Computed values

PET-OMAD-S+D3(BJ) (machine-learned potential) run on InGaAl2N4 (space group No. 187), under an applied pressure of 4 GPa finished: V/N = 11.1 Å^3/atom
PET-MAD-S 1.6 (machine-learned potential) run on Na2SrSiS4 (space group No. 121) finished: V/N = 23.4 Å^3/atom
r2SCAN+D3(BJ) run on ZrS3 (space group No. 11), +1% (001) biaxial strain finished: frequency of the lowest Γ-point optical mode (negative values denote imaginary frequencies) = 82.65 1/cm
PBEsol run on CaCdZn2O4 (space group No. 38), +1.5% (010) biaxial strain finished: m_e* = 0.20 mₑ
PET-OMAD-S (machine-learned potential) run on Cs2HgGeCl6 (space group Amm2), -0.75% uniaxial strain along [001] finished: V/N = 29.2 Å^3/atom
r2SCAN run on TiMoS3 (space group No. 11) finished: calculated band gap = 0.00 eV
LDA run on CrTaNb4N6 (space group No. 156), in the TiTaNb4N6 lattice finished: total magnetic moment per atom = 0.00 μ_B/atom
PBE+D3(BJ) run on 2H-WSe2 (space group P63/mmc) (remark: without LO-TO splitting) finished: highest optical phonon frequency at Γ = 306 1/cm [measured: highest zone-centre phonon 310 cm⁻¹ (resonant Raman scattering)]